tetragonal Ba2HgFeS4 (space group #123) (+1% biaxial strain in the (110) plane) was studied in PBE, where its net magnetic moment μ equals 0.40 Bohr magnetons per atom. Within SevenNet-0 (machine-learned potential), orthorhombic SnGe3S4 (space group #65) is found to have a wavenumber of the lowest-lying optical phonon at the Brillouin zone centre (negative if imaginary) of -178.9 cm⁻¹. monoclinic HgZn3S4 (space group #6) was studied in r2SCAN, where its theoretical minimum direct band gap equals 1.635 eV. trigonal Ta2CrV2N5 (space group #156) (+1% uniaxial strain along [0001], other dimensions held) was studied in PBEsol, where its theoretical energy gap equals 0.00 eV. Within PBE, trigonal MgZn5O6 (space group #156) (+2% biaxial strain in the (0001) plane) is found to have a theoretical energy gap of 0.97 eV. Within revPBE, cubic TaMo (space group #221) (+0.5% biaxial strain in the (111) plane) is found to have a near-Fermi-level density of states (DOS, window half-width ≈ 0.2 eV) of 0.661 states/eV per atom, an average electron speed at the Fermi level of 7.182 10⁵ m/s, an E_strained − E_unstrained of 0.777 meV atom⁻¹ and a mean biaxial stress (tension positive) of 1.349 GPa. hexagonal TaNb2C3 (space group #187) was studied in PET-MAD-S 1.6 (machine-learned potential), where its average volume per atom equals 13.1 Å³/atom. Within LDA, hexagonal MnPtGa (space group #194) (-0.8% biaxial strain in the (0001) plane) is found to have a net magnetic moment μ of 1.05 Bohr magnetons per atom. In experiments on unstrained MnPtGa (Ni2In type, P63/mmc), the saturation moment per atom is 1.05 μB (powder, magnetometry).